Simulation summary

r²SCAN predicts that Al₅Cs₂Ir₁₂Sb₂Zr₉ [P-4m2, No. 115] (remark: the magnetic order is undecided) has a maximum local magnetic moment of 0.38 μB, a saturation magnetization of 0.10 T, an absolute spin polarisation at the Fermi level of 9 % and a ferromagnetic stabilization energy relative to the lowest competing magnetic order of 0.0 meV per magnetic atom.
r²SCAN predicts that Ba₂Nb₂O₉RhTl [P-3m1, No. 164] has a mass per unit volume of 7.59 g/cc and a cohesive energy of 5.87 eV atom⁻¹.
r2SCAN+rVV10 predicts that the (0001) surface plane of AlCl₃LiNb₂Se₄ [R3, No. 146] has a surface energy σ of 0.05 J m-2.
HSE06 with spin-orbit coupling gives silicon monoselenide [Cmc2₁, No. 36] a calculated band-gap energy of 1.01 eV.
revTPSS predicts that CGe₇In₈O₂₈ [P1, No. 1] has a ΔH_f of -1.57 eV atom⁻¹.
r2SCAN+rVV10 predicts that the (102) surface plane of ordered Hg₀.₂₅Cd₀.₇₅Te [I-42m, No. 121] has a surface energy σ of 0.34 J m-2.
r2SCAN+rVV10 gives the (021) surface of Y3InSe6 [Cmc21] a surface energy σ of 0.67 J m-2.
r²SCAN predicts that Cu₂GaS₃ (copper gallium sulfide) [Fdd2, No. 43] has a ΔH_f of -0.59 eV atom⁻¹.
HSE gives Sr₂₆Zn₁₂HfO₄₀ (strontium zinc hafnium oxide) [Cm, No. 8] a calculated band-gap energy of 2.64 eV.
r²SCAN predicts that LiMn2As [P-4m2] (remark: the magnetic order is undecided) has a net magnetic moment μ of 0.93 μB per atom.
HSE gives Mg2BeAsCl3 [P-3m1] a calculated band-gap energy of 1.91 eV.
r2SCAN+rVV10 gives HoO₄Sb [P-1, No. 2] a mass per unit volume of 7.95 g/cc and an energy relative to the most stable decomposition products of -90 meV atom⁻¹.
r²SCAN gives BaRuO₄ (barium ruthenium oxide) [Pna2₁, No. 33] a mass per unit volume of 5.01 g/cc, an energy relative to the most stable decomposition products of 8 meV atom⁻¹ and a cohesive energy of 5.09 eV atom⁻¹.
r2SCAN+rVV10 gives the (01-12) surface of Ca4Mg2Sb2S3 [P-3m1] a surface energy σ of 0.65 J m-2.
r²SCAN gives the (310) surface of Pb2MoO5 [C2/m] a surface energy σ of 0.35 J m-2.
r2SCAN+rVV10 gives beryllium sulphate [R32, No. 155] an average volume per atom of 14.9 Å³ per atom. When BeSO4 (I-4) is measured, the volume is 11.59 Å³/atom (diffraction).
HSEsol gives Ag₁₆Ge₈Mg₇PbSe₃₂ [P1, No. 1] a calculated band gap including spin-orbit coupling of 1.53 eV, a mass per unit volume of 5.33 g/cc and an energy relative to the most stable decomposition products of 17 meV atom⁻¹.
r2SCANh gives CsScSeTe [P-3m1, No. 164] a ΔH_f of -1.68 eV atom⁻¹.
r²SCAN predicts that a neutral vacant selenium site (Va_Se) in Pd₇Se₄ (palladium selenide) [P2₁2₁2, No. 18] (Se-rich growth conditions) has an E_form of 1.97 eV.
r²SCAN predicts that Sc₂Hf₅Ta₃C₁₀ (scandium hafnium tantalum carbide) [R-3m, No. 166] has a ΔH_f of -0.95 eV atom⁻¹.
r²SCAN predicts that a neutral Mn vacancy in MnRuGa2 [I4/mmm] (Mn-rich) has an E_form of 0.80 eV.
r²SCAN gives CsLa₃Ir₃Si₁₀ (cesium lanthanum iridium silicide) [Pmmn, No. 59] a net magnetic moment μ of 0.00 μB per atom.
GGA-PBEsol predicts that LaRuOsSi₂ (lanthanum ruthenium osmium silicide) [I-4m2, No. 119] has a shear modulus of elasticity of 81 GPa and a Young's modulus E of 205 GPa.
HSE06+D3 predicts that beta-tin(II) sulfide [Cmcm, No. 63] has a calculated band-gap energy of 0.32 eV. In the lab, SnS (orthorhombic layered, Pnma) shows a band gap of 1.15 eV (80 K, optical absorption).
r²SCAN gives bismuth(III) oxide [Cmcm, No. 63] (without spin polarization) a calculated direct gap E_g^dir of 2.58 eV. Experiment gives Bi2O3 (β, tetragonal, P-421c) a band gap of 2.58 eV.
GGA-PBEsol predicts that hafnium [I-43d, No. 220] has a ΔH_f of 0.10 eV atom⁻¹.
r2SCAN+rVV10 predicts that AcCuAs₂ (actinium copper arsenide) [I4/mmm, No. 139] has a ΔH_f of -0.94 eV atom⁻¹.
r2SCAN+U predicts that Ba4Cu3O7 [P42/mmc] has a net magnetic moment μ of 0.00 μB per atom.
r²SCAN gives ScV₂Al₂₀ intermetallic [Fd-3m, No. 227] a net magnetic moment μ of 0.00 μB per atom.
r2SCAN+U gives a neutral O vacancy in MoSi2O7 [Cc] (O-rich) an E_form of 2.80 eV.
r2SCAN+U gives Ni₅Mn₂O₈ (nickel manganese oxide) [Immm, No. 71] a bulk modulus of 178 GPa.
r2SCAN+rVV10 predicts that the (201) surface of Dy15Mg2I15Cl32 [P1] (remark: may be polar) has a surface energy σ of 0.12 J m-2.